Calculated properties

Compound, Symmetry, Case, experiment, Method, Remark, Result
ordered Sn0.2Si0.8C, #160, -, -, PBE0+D3(BJ)-ATM, -, calculated bandgap energy 2.64 eV
2H-Si0.5Ge0.5, -, "+4.5% biaxial strain in the (0001) plane, other dimensions held", -, GFN1-xTB (tight binding), -, average electron effective mass 0.14 m₀
La4FeCuO8, #65, +1.6% biaxial strain in the (010) plane, -, GGA-PBEsol, -, maximum local spin moment 2.682 μ_B; elastic strain energy 6.608 meV per atom; mean in-plane normal stress in the tension-positive convention 4.778 GPa
YAg2P2, #139, -, -, r²SCAN, -, lowest zone-centre optic mode frequency (negative when imaginary) 42.58 cm⁻¹
BePb2S2Se, #156, -, -, GGA-PBE, -, mean atomic volume 27.5 Å³ per atom
LaYGa2O6, #155, +2% uniaxial strain along [0001], -, SCAN, -, calculated bandgap energy 4.46 eV
SrH2, #136, -, "SrH2 (distorted PbCl2 type, Pnma): density = 3.27 g/cm³", LDA, -, density 2.665 g/cc; average nearest-neighbor distance 2.375 Å; lattice constant a 5.315 Å; unit-cell parameter c 3.954 Å; average distance from the Sr site to its 6 nearest neighbors 2.400 Å
TiAg, #221, on the lattice of MgAg, -, r²SCAN, -, magnetic moment per atom 0.58 Bohr magnetons per atom
Sc2AlGaO6, #8, -, -, MACE-MPA-0 (machine-learned potential), -, formation energy from the elements -3.05 eV/atom
LaCrZnAl3, Pmma, -, -, GGA-PBE, -, mean atomic volume 19.2 Å³ per atom
ordered PdGe0.5Si0.5, #11, -, -, LDA, doubtful: it includes the strain energy of another functional's geometry, formation energy from the elements -0.54 eV/atom
L12 Pt3Ag, -, +0.5% biaxial strain in the (110) plane, unstrained Pt3Ag (Pm-3m): volume = 14.83 Å³/atom (diffraction), LDA, -, mean atomic volume 15.1 Å³ per atom
ZnSnAs2, P-4m2, -, "ZnSnAs2 (chalcopyrite, I-42d): band gap = 0.73 eV (300 K)", HSE, -, calculated smallest direct gap 0.188 eV
MoReS2Se2, P3m1, -, -, LDA, doubtful: it includes the strain energy of another functional's geometry, formation energy from the elements -0.60 eV/atom
ordered In0.25Al0.75P, #160, -, -, GW (G0W0@PBE), -, calculated smallest direct gap 2.673 eV
InGaAl2O6, #146, -, -, GGA-PBE, doubtful, directionally averaged hole effective mass (harmonic mean) 1.737 m₀